First-principles data

Compound  System  measured  Functional  Calculated width of the largest electronic gap close to E$_{F}$ [eV]  Calculated electronic gap between occupied and empty levels [eV]
α-silicon nitride  C substituting for N (site 1 of 4), 1-in-16 replacement  undoped Si3N4 (P31c): optical gap = 5.6 eV (powder, diffuse reflectance edge)  DFT (PBE)  3.507  0.897